Computed values

1. Li2Nb2Se3S [P3m1], -3% uniaxial strain along [11-20]: r2SCAN meta-GGA strain-induced change in total energy 8.182 meV per atom, uniaxial stress (+ tensile, − compressive) -5.094 GPa
2. BaNiO3 [P6_3mc], ε_[11-20] = -3%, uniaxial: GGA-PBEsol unit-cell parameter a 5.591 Å, lattice constant c 4.799 Å, density 6.372 g/cm³, mean nearest-neighbour (NN) spacing 2.036 Å, smallest first-neighbour distance of barium 2.719 Å, longest Ba bond length in the first coordination shell 3.509 Å; vs measured: unstrained BaNiO3 (P63mc): a = 5.631, c = 4.808 Å (diffraction)